NdCrO3 (Pm-3m): calculated and measured properties

Volume: calculated: PBEsol 10.88 Å³/atom; PET-OMat-S (machine-learned potential) 11.82 Å³/atom | lab: 11.77 Å³/atom (diffraction)
Lattice constant a: calculated: PBEsol 3.789 Å | lab: 3.89 Å (diffraction)